Computed values

Experiment gives unstrained HfO2 (monoclinic, P21/c) a smallest direct gap of 5.61 eV (powder, 300 K, diffuse reflectance). HSE06 hybrid DFT predicts that m-hafnium dioxide (under +1.12% shear between [001] and [010]) has a computed min. direct gap of 5.701 eV.
MACE-MPA-0 (machine-learned potential) gives Ni2Cu2InSn (I4mm) (remark: without LO-TO splitting) a top zone-centre optical mode of 203 1/cm.